In the lab, GaAl2N3 (alloy, P63mc) shows a band gap of 4.87 eV (film, optical transmittance and reflectance). Within PBEsol, GaAl2N3 [Imm2] is found to have a theoretical Eg (direct) of 3.200 eV.
Within r²SCAN+rVV10, GeBi₂S₄ [I-4m2] is found to have a volume of 24.3 Å3/atom.